DFT results

Crystal & Symmetry & System & Functional & Remark & Result & experiment \\
\hline
ordered InAl$_{0.5}$Ga$_{0.5}$O$_{3}$ & R3, no. 146 & sheared by +0.75% between the [1$\bar{1}$00] and [0001] axes & DFT (PBEsol) & - & computed lowest direct band-gap energy E$_{dir}$ 2.145 eV & - \\
SrIn$_{2}$Al$_{2}$ & Imm2, no. 44 & - & DFT (PBE) & - & V/N 26.0 Å³ per atom & - \\
PbWO$_{5}$ & Amm2, no. 38 & - & HSE06 hybrid DFT & - & computed band gap 1.82 eV & - \\
BaHg$_{2}$SnSe$_{4}$ & I222, no. 23 & - & HSE06@PBE & doubtful: the step to a band edge, which was taken from another method's bands, may not hold here & computed band gap 0.50 eV & - \\
orthorhombic Ti$_{3}$Sn & - & - & DFT-LDA & - & D(E) averaged from about 0.2 eV below to about 0.2 eV above E$_{F}$ 0.918 states/eV per atom & - \\
TaNbVN3 & P3m1 & -1.5% uniaxial strain along [0001] & r2SCAN meta-GGA & - & D(E) averaged from about 0.2 eV below to about 0.2 eV above E$_{F}$ 0.101 states/eV per atom & - \\
vacancy-ordered double perovskite K2TiCl6 & Fm-3m & - & DFT (PBEsol) & - & V/N 25.5 Å³ per atom & volume 26.08 Å³/atom (diffraction) \\
Al2AsSb & R3m & - & DFT (PBE) & - & V/N 26.9 Å³ per atom & - \\
Ag$_{3}$AsSe$_{3}$ & R3c, no. 161 & -3% (0001) biaxial strain & r2SCAN+D4 & - & computed lowest direct band-gap energy E$_{dir}$ 1.181 eV & - \\
LaSbAl$_{2}$O$_{6}$ & R3, no. 146 & - & DFT (PBE) & - & harmonic mean of the directional hole effective masses 2.241 m₀ & - \\
H$_{2}$PbFe$_{2}$As$_{2}$O$_{10}$ & C2/m, no. 12 & FM spin arrangement & PBEsol+U & - & maximum atom-resolved spin moment 4.326 Bohr magnetons & - \\
MnTiO$_{2}$Br$_{2}$ & Pmm2, no. 25 & - & TPSS & - & maximum atom-resolved spin moment 4.382 Bohr magnetons & - \\
Li$_{6}$MgCl$_{8}$ & Fm$\bar{3}$m, no. 225 & - & HSEsol & - & computed band gap 7.69 eV & - \\
LiIr & P$\bar{6}$m2, no. 187 & - & rev-vdW-DF2 & doubtful & average Fermi velocity 4.943 10⁵ m/s & - \\
HfNb$_{2}$CN$_{2}$ & P3m1, no. 156 & - & r2SCAN+rVV10 & doubtful: it includes the strain energy of another functional's geometry & formation enthalpy -1.31 eV per atom & - \\
TaNbCN & P3m1, no. 156 & -2.4% (10$\bar{1}$0) biaxial strain & PET-MAD-S 1.6 (machine-learned potential) & without LO-TO splitting & highest optical phonon frequency at Γ 710 cm-1 & - \\
ZrSn$_{2}$GeSi$_{2}$N$_{8}$ & Pm, no. 6 & -3% axial strain in the [001] direction & DFT (PBE) & - & lattice constant a 8.368 Å; b lattice parameter 3.211 Å; lattice parameter c 8.211 Å; ρ 4.842 g/cc; mean nearest-neighbour (NN) spacing 1.853 Å; shortest Ge nearest-neighbour distance 1.838 Å & - \\
ordered Zr$_{0.25}$Ti$_{0.75}$O$_{2}$ & C222, no. 21 & -2.4% (100) biaxial strain & DFT (PBEsol) & - & V/N 11.8 Å³ per atom & - \\
Zn2SSe & Cm & - & MS2 & - & conduction-band effective mass 0.16 m₀ & - \\
cubic La2O3 & Ia-3 & - & r2SCAN meta-GGA & - & computed band gap 3.88 eV & La2O3 (C-form, Ia-3): optical gap 5.6 eV (film, onset of strong absorption, UV absorption edge) \\
zinc blende InP & - & -4.5% (001) biaxial strain & DFT (PBEsol) & - & strain energy 31.34 meV atom⁻¹; mean in-plane stress (negative in compression) -4.584 GPa & - \\
Sc3BiO6 & R3 & +1.5% uniaxial strain along [0001] & DFT (PBEsol) & - & ⟨ε$_{⊥}$⟩ -0.362 % & - \\
MgGeSi$_{2}$N$_{4}$ & I$\bar{4}$, no. 82 & - & PET-MAD-S 1.6 (machine-learned potential) & without LO-TO splitting & highest optical phonon frequency at Γ 912 cm-1 & - \\
Si$_{7}$C & Cm, no. 8 & - & r2SCAN meta-GGA & - & D(E) averaged from about 0.2 eV below to about 0.2 eV above E$_{F}$ 0.067 states/eV per atom & - \\